Computed values

TiAgAl [P63/mmc] was studied in r2SCAN meta-GGA, where its crystal density equals 6.136 g/cc, its average nearest-neighbour interatomic distance equals 2.674 Å, its a-axis lattice constant equals 4.459 Å, its lattice parameter c equals 5.744 Å and its average of the 11 shortest interatomic distances from the Ag site equals 2.832 Å.
MgRuGa [Pmmm] (under biaxial strain of +1.6% in the (100) plane) was studied in HISS, where its mean atomic volume equals 18.1 Å³ per atom.
Ni2CuIn [P4/mmm] was studied in GGA-PBEsol, where its elastic tensor component C13 equals 142.3 GPa, its elastic tensor component C33 equals 213.1 GPa, its elastic tensor component C44 equals 105.5 GPa, its polycrystalline Poisson's ratio ν (Hill average) equals 0.312, its longitudinal sound speed in the polycrystalline material equals 5.190 km/s and its S-wave velocity of the polycrystalline material equals 2.715 km/s.
KNa₄CuO₂Se [P4/mmm] was studied in WC, where its calculated E_gap equals 1.45 eV.
Within PET-MAD-S 1.6+D3(BJ) (machine-learned potential), Ba2PtSe [R-3m] is found to have an elastic tensor component C44 of 31.32 GPa, a polycrystalline Poisson's ratio ν (Hill average) of 0.264, a longitudinal sound speed in the polycrystalline material of 3.276 km/s, a S-wave velocity of the polycrystalline material of 1.856 km/s and a Debye temperature (elastic) of 189.9 K.
Within DD-r2SCANH, r-BN [R3m] (at 4.5 GPa) is found to have a calculated E_gap of 6.07 eV. Experimentally, BN (3-layer polytype, R3m) at ambient pressure has an optical gap of 5.95 eV (8 K, micro-photoluminescence).
Within r2SCAN+D3(BJ), BeZnSe2 [I-42d] is found to have a calculated E_gap of 3.16 eV.
Nb₂O₅ [Fdd2] was studied in HSE06 hybrid DFT, where its calculated minimum vertical band gap equals 5.594 eV. When Nb2O5 (orthorhombic, Pbam) is measured, the band gap is 3.5 eV.
La₄Hg₃Ga [R-3m] was studied in GGA-PBEsol, where its enthalpy of formation equals -0.54 eV/atom.
SrSnS₂ [R-3m] was studied in GLLB-SC, where its calculated E_gap equals 2.43 eV.
Within vdW-DF-C09, NaAuF₆ [R-3] is found to have an incompressibility of 33 GPa.
TaRu₅Al₄ [P4/mmm] was studied in vdW-DF3-opt2 (remark: doubtful: it includes the strain energy of another functional's geometry), where its enthalpy of formation equals -0.64 eV/atom.